Experiment gives KBr (Fm-3m) a static permittivity of 4.9 (B1, 10^2 to 10^10 Hz). With r2SCAN+D4, we obtain for rock-salt potassium bromide a static relative permittivity of 4.7.
In experiments on SnO2 (P42/mnm), the static permittivity is 9 (ceramic). Calculations on anatase-type SnO2 in I41/amd with DFT-PBEsol yield a static relative permittivity of 9.6.
Measurements on KCl (Fm-3m) find a static permittivity of 4.64 (302.5 K, at 1 MHz). With AM05, we obtain for rock-salt muriate of potash in #225 a static relative permittivity of 5.8.
With SOGGA, we obtain for Na4SiGeO6 in #8 (1 + 1 superlattice) a static relative permittivity of 5.8.
With DFT-PBEsol, we obtain for LiTaO2 in #194 a static relative permittivity of 13.9.
Calculations on CsKBa2Sb2 in #164 (1 + 1 superlattice) with DFT-PBEsol (remark: doubtful) yield a static relative permittivity of 21.3.
Calculations on Cs2TeSeS4 in #1 with DFT (r2SCAN) (remark: doubtful) yield a static relative permittivity of 28.2.
With DFT-PBEsol, we obtain for Li2Lu2Pd2SiGe in #160 (1 + 1 superlattice) (remark: doubtful) a static relative permittivity of 25.9.
Experimentally, AlN (F-43m) has a static permittivity of 8.07 (film, from the ellipsometric dielectric function). With DFT-PBEsol, we obtain for zinc-blende aluminium nitride a static relative permittivity of 8.5.
With DFT-PBEsol, we obtain for CsBaSb in #194 (remark: doubtful) a static relative permittivity of 23.3.
Calculations on AlGaN2 in #115 (2 + 2 superlattice) with DFT-PBEsol yield a static relative permittivity of 9.4.
Calculations on MgAs2 in #98 with SG4 (remark: doubtful) yield a static relative permittivity of 17.0.
Calculations on ZrSnSe2S2 in #81 (2 + 2 superlattice) with DFT-PBEsol (remark: doubtful) yield a static relative permittivity of 11.6.
With DFT-PBEsol, we obtain for CaBrCl in P-421m (2 + 2 superlattice) a static relative permittivity of 7.7.
With DFT-PBEsol, we obtain for Cu2AlGaO4 in #187 (2 + 2 superlattice) a static relative permittivity of 10.1.
Calculations on NbIrSi in #216 with DFT-PBEsol (remark: doubtful) yield a static relative permittivity of 29.6.